According to PET-OMat-S (machine-learned potential), Mg2Zn3SSe4 in R3m (+0.8% biaxial strain in the (10-10) plane) (remark: without LO-TO splitting) has a highest Γ-point phonon frequency of 321 cm^-1.
According to PET-OMat-S (machine-learned potential), YRuAl2 in Cmcm (on the lattice of YCoAl2) (remark: without LO-TO splitting) has a highest Γ-point phonon frequency of 357 cm^-1.
According to r2SCAN+rVV10, ordered CdS0.5Te0.5 in R-3m (at 2 GPa) (remark: without LO-TO splitting) has a highest Γ-point phonon frequency of 211 cm^-1.
At the r²SCAN level, Ga2B2As3Sb in R3m (on the lattice of Ga2B2P3Sb) (remark: without LO-TO splitting) shows a highest Γ-point phonon frequency of 714 cm^-1.
At the PBEsol level, ordered Mg0.8Cd0.2Se in R3m (remark: without LO-TO splitting) shows a highest Γ-point phonon frequency of 321 cm^-1.
At the SG4 level, MgHg3S2Te2 in Pm (+1.6% biaxial strain in the (001) plane) (remark: without LO-TO splitting) shows a highest Γ-point phonon frequency of 344 cm^-1.
According to r2SCAN+D3(BJ), HfSnSe2Te2 in C2/m (+1% biaxial strain in the (100) plane) (remark: doubtful: it relaxed to a cell whose proportions differ from the given one's by over 8%; without LO-TO splitting) has a highest Γ-point phonon frequency of 199 cm^-1.
At the PET-OMat-S (machine-learned potential) level, ordered Hg0.4Mg0.6S in R3m (remark: without LO-TO splitting) shows a highest Γ-point phonon frequency of 366 cm^-1.
According to LDA, PbCd5Se6 in R3 (remark: without LO-TO splitting) has a highest Γ-point phonon frequency of 199 cm^-1.
According to PET-MAD-S 1.6 (machine-learned potential), InCu4Sn in F-43m (remark: without LO-TO splitting) has a highest Γ-point phonon frequency of 270 cm^-1.
At the PBEsol level, Ge2CN4 in Aea2 (on the lattice of Si2CN4) (remark: without LO-TO splitting) shows a highest Γ-point phonon frequency of 2225 cm^-1.
At the PBEsol level, CdIn2Te4 in I4/m (remark: without LO-TO splitting) shows a highest Γ-point phonon frequency of 186 cm^-1. As measured, CdIn2Te4 (I-42m) has a highest zone-centre phonon of 169 cm⁻¹ (infrared reflectivity).
At the LDA level, MgAg2GeS4 in I-42m (remark: without LO-TO splitting) shows a highest Γ-point phonon frequency of 369 cm^-1.
At the r²SCAN level, Ni5Sn in C2/m (remark: without LO-TO splitting) shows a highest Γ-point phonon frequency of 287 cm^-1.
At the HSE06 level, Cu3GeN in Pm-3m (remark: without LO-TO splitting) shows a highest Γ-point phonon frequency of 481 cm^-1.
According to PBEsol, ordered Sn0.5Ge0.5O2 in Pmmm (remark: without LO-TO splitting) has a highest Γ-point phonon frequency of 831 cm^-1.